With PBEsol, we obtain for CO2 (carbon dioxide) (No. 72) an ε(0) of 8.8. As measured, CO2 (Pa-3) has a static permittivity of 2.12 (polycrystal, 96% dense, time-domain reflectometry).
With rVV10, we obtain for SnZrSe3Te (No. 156) a bulk modulus K of 31 GPa.
With PBEsol, we obtain for Co3WMo2V3Ti3 (No. 44) a V/N of 13.3 Å^3/atom.
Calculations on SnAgY2 (No. 225) with PBEsol yield an elastic stiffness constant C44 of 42.02 GPa, a νH of 0.338, a longitudinal sound speed in the polycrystalline material of 3.980 km/s, a polycrystalline transverse sound velocity of 1.968 km/s and a Debye temperature from elastic wave velocities of 227.3 K.
With PBEsol+DMFT, we obtain for CuNi3N (No. 221) a computed electronic band gap of 0.00 eV. Experiment gives it a band gap of 0 eV (perovskite, a metal, no gap).
Calculations on PtMo3S7Te (No. 156) with LDA yield a formation energy from the elements of -0.65 eV atom⁻¹.
Calculations on Zn3PtSr2 (No. 166) with MACE-MPA-0 (machine-learned potential) yield a V/N of 21.2 Å^3/atom.
Calculations on Cu2Rh4Zr5Hf (No. 107) (+4.5% biaxial strain in the (110) plane) with r2SCAN (remark: without LO-TO splitting) yield a highest-frequency Γ mode without LO–TO splitting of 232 cm^-1.